crystal & space group & system & theory & volume per atom [Å³/atom] & experiment \\
\hline
GeBiSbS$_{4}$ & I-4m2 & - & DFT (PBE) & 24.2 & - \\
BaSrZr2S6 & P-6m2 & at 1 GPa & revPBE & 25.5 & - \\
η2-AlCu & C2/m & started as C2/m & MACE-MPA-0 (machine-learned potential) & 14.0 & volume 14.03 Å³/atom (diffraction) \\
WMoS$_{2}$Se$_{2}$ & Pm & (001)-plane biaxial strain: +1.5% & MACE-MPA-0+D3(BJ) (machine-learned potential) & 19.3 & - \\